Calculated properties

- PdNi5Se8 in I-4m2, neutral Se-on-Ni antisite (4-fold site), 28-atom cell, from the pure elements: DFT-r2SCAN formation energy 1.98 eV
- Hf3S5Te in P31m, neutral Hf vacancy, 54-atom cell, from the pure elements: optB86b-vdW (remark: doubtful: it includes the strain energy of another functional's geometry) formation energy 6.61 eV
- monoclinic Bi4Cl3ISe4 in Pm: DFT-PBEsol me* 0.33 m_0
- trigonal Hf2NbS8Zr in P3m1, Br_S defect (site 1 of 8), substituted fraction x = 1/32: DFT (LDA) (remark: doubtful: it includes the strain energy of another functional's geometry) substitution energy E_sub -0.03 eV
- LiRhS2 in P-3m1: DFT-HSE06 B0 78 GPa
- tetragonal At6Rb2Te in I4/m, (101) slab, film thickness 13.5 Å: DFT-HSE06 average nearest-neighbor distance 3.218 Å, slab thickness d between the centres of the outermost atoms 10.87 Å, smallest interatomic separation 3.026 Å
- Nb2AlC MAX phase in P63/mmc: r2SCAN+D3(BJ)-ATM density of states within about 0.4 eV of the Fermi energy 0.334 states/eV per atom
- hexagonal Co9Ir in P-6m2: DFT-HSE06 (remark: doubtful: the cell isn't fully relaxed) density of states within about 0.4 eV of the Fermi energy 0.327 states/eV per atom, degree of spin polarisation around EF -14.03 %, maximum spin magnetic moment on a single atom 2.230 Bohr magnetons
- tetragonal AgCaCu4 in I-4m2: DFT-PBEsol B0 105 GPa
- PtPdAg14 in Amm2: DFT-PBEsol density of states within about 0.4 eV of the Fermi energy 0.316 states/eV per atom
- triclinic H3LiO6Se2 in P1, neutral Se_i defect, 72-atom supercell: GW (G0W0@r2SCAN) computed widest DOS gap near the Fermi level EF 5.564 eV, computed E_gap (HOMO-LUMO) 5.564 eV [lab value: undoped H3LiO6Se2 (Pc): optical gap = 4.9 eV (single crystal, 293 K, optical absorption edge)]
- monoclinic Se3Sn in P21/m, (100) slab, film thickness 11.1 Å: HSEsol electron affinity 4.51 eV
- orthorhombic AgCu3In3Sn in Pmm2: DFT-PBEsol atomic volume 18.0 Å³/atom
- rhombohedral AlS2Sn in R-3m, neutral S_Al defect, relative to the pure elements, supercell of 28 atoms: DFT (LDA) (remark: doubtful: it includes the strain energy of another functional's geometry) formation energy 3.48 eV
- orthorhombic VSe2 (vanadium diselenide) in Cmce: DFT (LDA) magnetic moment per atom 0.28 μB/atom
- tetragonal BiF4Li in I41/a: MACE-MPA-0 (machine-learned potential) atomic volume 13.6 Å³/atom [lab value: volume = 13.25 Å³/atom (diffraction)]
- trigonal Cu2Hf3PtZn3 in P31m, neutral C_i defect, relative to the pure elements, supercell of 27 atoms: optB88-vdW (remark: doubtful: it includes the strain energy of another functional's geometry) formation energy 0.03 eV
- NbNi4 in Imma, (001) surface, 18.3 Å film: DFT-HSE06 density of states within about 0.2 eV of the Fermi energy 0.337 states/eV per atom
- monoclinic Au5Ta in C2/m, (100) slab, film thickness 6.0 Å: DFT-r2SCAN density of states within about 0.2 eV of the Fermi energy 0.457 states/eV per atom
- Hf2AgZn2 in P4/mbm, (101) surface, 10.2 Å film: PET-OMat-S (machine-learned potential) specific surface energy 1.67 J m⁻²
- trigonal AlCo2Si2 in P-3m1, In_Si defect, substituted fraction x = 1/18: DFT-PBEsol density of states within about 0.4 eV of the Fermi energy 0.379 states/eV per atom
- tetragonal AgAl8Y2 in P4/mmm, neutral Ag_Al defect (site 3 of 3), relative to the pure elements, supercell of 33 atoms: mBEEF (remark: doubtful: it includes the strain energy of another functional's geometry) formation energy -0.37 eV
- half-Heusler GePtTi in F-43m, Ru_Ti defect, substituted fraction x = 1/8: r2SCAN+rVV10 substitution energy E_sub 4.32 eV
- orthorhombic CrGe2 in Pnma, (001) slab, film thickness 8.2 Å: DFT (LDA) magnetic moment per atom 0.46 μB/atom
- tetragonal AgCl (silver chloride) in P42/mnm, (110) slab, film thickness 7.5 Å: HISS (remark: doubtful: the cells may differ in a second way, such as a distortion that only some of them made, so their differences needn't come from the stated change) electron affinity 3.68 eV [lab value: AgCl (Fm-3m): electron affinity = 3 eV]
- rhombohedral PS3Se4Y8 in R-3m, neutral Se_i defect, relative to the pure elements, supercell of 32 atoms: DFT-HSE06 (remark: doubtful: it includes the strain energy of another functional's geometry) formation energy 2.37 eV
- CrPt5 in P4/mmm: DFT (LDA) density of states within about 0.2 eV of the Fermi energy 1.280 states/eV per atom, maximum spin magnetic moment on a single atom 0.001 Bohr magnetons
- tetragonal Co2IrNb in P4/mmm, Ni_Co defect, substituted fraction x = 1/16: DFT-PBEsol density of states within about 0.4 eV of the Fermi energy 0.879 states/eV per atom
- tetragonal RhV2W in P4/mmm, (110) slab, film thickness 8.6 Å: DFT-HSE06 (remark: doubtful: it includes the strain energy of another functional's geometry) specific surface energy 2.68 J m⁻²
- MnTe2 in P-3m1, sheet, 2 layers: HSEsol maximum spin magnetic moment on a single atom 4.015 Bohr magnetons
- kotulskite (PdTe) in P63/mmc, Mg substituting for Pd, 1 in 16: PET-OMat-S (machine-learned potential) substitution energy E_sub -0.51 eV
- cubic MnRhSb in F-43m, (110) slab, film thickness 4.2 Å: WC magnetic moment per atom 1.36 μB/atom